First-principles data

crystal  symmetry  case  method  result  observed
ordered In0.5Ga0.5Bi  I-42d  -  DFT-r2SCAN  lattice constant a 6.564 Å; lattice constant c 13.05 Å; density 7.116 g/cm³; mean distance to the nearest neighbour 2.798 Å; shortest distance from Ga to its first shell of neighbours 2.757 Å; longest distance from Ga to its first shell of neighbours 2.757 Å  -
SbAlCl6  C2/m  under biaxial strain of -0.5% in the (010) plane  HSE06+D3  lattice constant a 14.55 Å; lattice constant b 11.63 Å; lattice constant c 6.463 Å; density 2.343 g/cm³; mean distance to the nearest neighbour 2.206 Å; shortest distance from Sb to its first shell of neighbours 2.317 Å  -
Lu6Se5  C2/m  under biaxial strain of +0.8% in the (001) plane  DFT-r2SCAN  lattice constant a 6.860 Å; lattice constant b 11.87 Å; lattice constant c 6.750 Å; density 9.312 g/cm³; mean distance to the nearest neighbour 2.793 Å; shortest distance from Lu to its first shell of neighbours 2.791 Å  -
La2Pt3ZnSn4  P-4m2  under biaxial strain of -1.5% in the (001) plane  DFT-r2SCAN  lattice constant a 4.508 Å; lattice constant c 11.14 Å; density 10.29 g/cm³; mean distance to the nearest neighbour 2.810 Å; shortest distance from Sn to its first shell of neighbours 2.624 Å; longest distance from Sn to its first shell of neighbours 2.700 Å  -
Fe6Co2Pt3Ni  Amm2  +2.25% biaxial strain in the (100) plane  DFT-PBEsol  lattice constant a 3.442 Å; lattice constant b 5.365 Å; lattice constant c 16.01 Å; density 12.32 g/cm³; mean distance to the nearest neighbour 2.502 Å; shortest distance from Fe to its first shell of neighbours 2.430 Å  -
Hf3Pt  Pm-3n  -  DFT-r2SCAN  lattice constant a 5.379 Å; density 15.59 g/cm³; mean distance to the nearest neighbour 2.769 Å  -
In2AlAs3  I4/mmm  -  DFT-r2SCAN  lattice constant a 3.927 Å; lattice constant c 16.72 Å; density 6.201 g/cm³; mean distance to the nearest neighbour 2.708 Å  -
HfSe3  P2_1/m  +1.5% strain applied along the [010] axis  HSE06+D3  lattice constant a 5.354 Å; lattice constant b 3.765 Å; lattice constant c 9.557 Å; density 7.220 g/cm³; mean distance to the nearest neighbour 2.524 Å; shortest distance from Se to its first shell of neighbours 2.342 Å  HfSe3 (P21/m): a = 5.379 Å (295 K, powder X-ray diffraction, on the paper's own axes)
ordered AlGaS2.5Se0.5  C2  under biaxial strain of -0.75% in the (001) plane  DFT-HSE06  lattice constant a 10.61 Å; lattice constant b 6.067 Å; lattice constant c 6.673 Å; density 4.007 g/cm³; mean distance to the nearest neighbour 2.376 Å; shortest distance from Se to its first shell of neighbours 2.495 Å  -
MgV2ZrO6  R3  spin-paired calculation  DFT-r2SCAN  lattice constant a 5.121 Å; lattice constant c 13.73 Å; density 5.005 g/cm³; mean distance to the nearest neighbour 1.971 Å  -
LaScAl2O6  P4/mmm  pressurized to 9 GPa  DFT-r2SCAN  lattice constant a 3.656 Å; lattice constant c 7.296 Å; density 5.685 g/cm³; mean distance to the nearest neighbour 1.960 Å; shortest distance from O to its first shell of neighbours 1.764 Å; longest distance from O to its first shell of neighbours 1.884 Å  -
Hf3Ti2Se7Te3  P3m1  -  r2SCAN+rVV10  lattice constant a 3.741 Å; lattice constant c 31.79 Å; density 6.752 g/cm³; mean distance to the nearest neighbour 2.665 Å  -